DFT results

Ti$_{3}$CrC$_{4}$ (space group No. 194); DFT-PBEsol; volume: 9 Å³ per atom
(114)-oriented Tb$_{5}$Ag$_{2}$Sb surface (space group No. 140); r2SCAN+rVV10; surface energy: 1.2 J/m²
Pt$_{2}$Te$_{3}$ (space group No. 167); DFT-r2SCAN; calculated band gap: 0.0 eV
LiTh$_{2}$N$_{3}$ (space group No. 71); DFT-PBEsol; volume: 14 Å³ per atom
CdIn$_{2}$SnP$_{4}$ (space group No. 82); a fit to the RPA's screening (on r2SCAN's bands); inverse range of the screening: 1.19 Å⁻¹
BeSnAsP (space group Cc); DFT-r2SCAN; volume: 21 Å³ per atom
MgTi$_{3}$N$_{4}$ (space group No. 65); DFT-r2SCAN; bulk modulus: 261 GPa
BaCu2O4 (space group P4/mnc); r2SCAN+U; energy of formation: -1.4 eV per atom
Zr3SnO8 (space group P-43m); DFT-r2SCAN; density: 6.41 g/cm³; energy above competing phases: 48 meV/atom; cohesive energy: 6.81 eV/atom
LiTiV$_{2}$F$_{15}$ (space group No. 161); r2SCAN+U+rVV10; bulk modulus: 21 GPa
Hg$_{10}$Zn$_{6}$BeTcO$_{18}$ (space group No. 1); DFT-r2SCAN; energy of formation: -0.9 eV per atom
(100)-oriented InVF$_{3}$ surface (space group No. 221), against: Si; band alignment (HSE06, as a correction to r2SCAN+rVV10) (remark: from the mean of two faces 0.7 eV apart); barrier for electrons from silicon by HSE06 at the most stable face: 2.51 eV; barrier for holes from silicon by HSE06 at the most stable face: -1.41 eV; limiting barrier from silicon by HSE06: -1.41 eV
(321)-oriented V surface (space group No. 229); DFT-r2SCAN; surface energy: 2.9 J/m² [observed: V (bcc, Im-3m): mean surface energy = 2.5 J/m²]
CoSbS$_{3}$ (space group No. 62); DFT-HSE06; calculated band gap: 1.1 eV
TlO(OH) (space group No. 14); r2SCAN+rVV10; energy of formation: -0.9 eV per atom
NaTa$_{2}$In (space group No. 129); DFT-PBEsol; bulk modulus: 41 GPa
Ti3B27O9N25 (space group P1); DFT-r2SCAN; net moment: 0.0 μB per atom
(211)-oriented VTc$_{2}$Ge surface (space group No. 225); r2SCAN+rVV10; work function: 4.4 eV
TaCoGe (space group No. 62); DFT-r2SCAN; bulk modulus: 233 GPa
La4Ir9B2 (space group P-3m1), (10-11) surface; r2SCAN+rVV10; surface energy: 2.2 J/m²
ThGeS$_{4}$ (space group No. 88); DFT-HSE06; calculated least direct gap: 1.89 eV
Ta$_{15}$C$_{14}$ (space group No. 71); DFT-r2SCAN; bulk modulus: 324 GPa
NaBa$_{6}$Nb(BO$_{3}$)$_{6}$ (space group No. 148); r2SCAN+rVV10; bulk modulus: 69 GPa
wurtzite CuCl (space group P63mc); r2SCAN+rVV10; net moment: 0.0 μB per atom
Ti$_{4}$RuO$_{10}$ (space group No. 136); DFT-r2SCAN; largest atomic moment: 1.11 μB; magnetisation: 0.00 T; lead of parallel spins over the best other order: -9 meV per magnetic atom
NiAl5O9 (space group Cc); r2SCAN+U; energy of formation: -3.0 eV per atom
Y$_{4}$Sb$_{3}$O (space group No. 129); DFT-PBEsol; density: 6.12 g/cm³; energy above competing phases: 12 meV/atom; states at Fermi level: 0.22 per eV per atom
PtCu$_{2}$Be$_{9}$ (space group No. 115); DFT-r2SCAN; volume: 9 Å³ per atom
Ta$_{2}$O$_{5}$ (space group No. 141); DFT-r2SCAN; volume: 14 Å³ per atom [observed: Ta2O5 (Pmmm): volume = 12.73 Å³/atom (diffraction)]
double perovskite Ca$_{2}$GaTaO$_{6}$; DFT-HSE06; calculated band gap: 6.1 eV
SmNb3O9 (space group Pna21), (100) surface; DFT-r2SCAN; surface energy: 1.2 J/m²
Er$_{4}$Mg$_{3}$Si$_{2}$ (space group No. 10); DFT-r2SCAN; shear modulus: 34 GPa; Young's modulus: 85 GPa